Calculated properties

monoclinic Bi2Sb2Se3Te3 (Cm), pressure: 4.5 GPa | PBE+D3(BJ) | volume per atom: 27.4 Å³/atom
CoSbS (P213) | PBEsol | volume per atom: 15.9 Å³/atom; vs experimental value: CoSbS (Pmn21): volume 17.15 Å³/atom (diffraction)
tetragonal SnCrO5 (I4mm), pressure: 1.5 GPa | PBE (remark: doubtful) | volume per atom: 17.2 Å³/atom
monoclinic Au10SnBi (C2), +1.6% [100] uniaxial strain | PBE | volume per atom: 19.4 Å³/atom
monoclinic YSc4In3N8 (Pm), (001) biaxial strain, ε = -2% | PBEsol | volume per atom: 11.8 Å³/atom
monoclinic TaNb3As2P2 (Cm), (001) biaxial strain, ε = +1% | PBEsol | volume per atom: 16.5 Å³/atom
cubic lead(II) titanate, input space group Pmmm, No. 47 | MACE-MPA-0+D3(BJ) (machine-learned potential) | volume per atom: 12.3 Å³/atom; vs experimental value: PbTiO3 (P4mm): volume 12.66 Å³/atom (90 K, diffraction)
trigonal HgZnSTe (P3m1) | LDA | volume per atom: 25.4 Å³/atom
tetragonal NbRuCoAl (P4mm), -1% [001] uniaxial strain | SevenNet-0 (machine-learned potential) (remark: doubtful: it relaxed to a cell whose proportions differ from the given one's by over 8%) | volume per atom: 13.9 Å³/atom
rhombohedral ordered Mg0.625Zn0.375O (R3m), (0001) biaxial strain, ε = -1% | SevenNet-0 (machine-learned potential) | volume per atom: 9.8 Å³/atom
δ-TiH2 (Fm-3m) | PBEsol | volume per atom: 7.0 Å³/atom; vs experimental value: volume 7.42 Å³/atom (diffraction)
rhombohedral InAlO3 (R3m) | PBE+D3(BJ) | volume per atom: 12.0 Å³/atom
trigonal Ge7C (P3m1), (0001) biaxial strain, ε = +1.6% | GFN1-xTB (tight binding) | volume per atom: 21.9 Å³/atom
rhombohedral ordered Hf0.2Zr0.8N (R-3m), (0001) biaxial strain, ε = +2% | PET-OMat-S (machine-learned potential) | volume per atom: 12.3 Å³/atom
monoclinic In2Al3NP4 (Cm), (010) biaxial strain, ε = -1% | GFN1-xTB (tight binding) | volume per atom: 20.9 Å³/atom
trigonal Bi5SbSe4Te5 (P3m1) | SevenNet-0+D3(BJ) (machine-learned potential) | volume per atom: 30.8 Å³/atom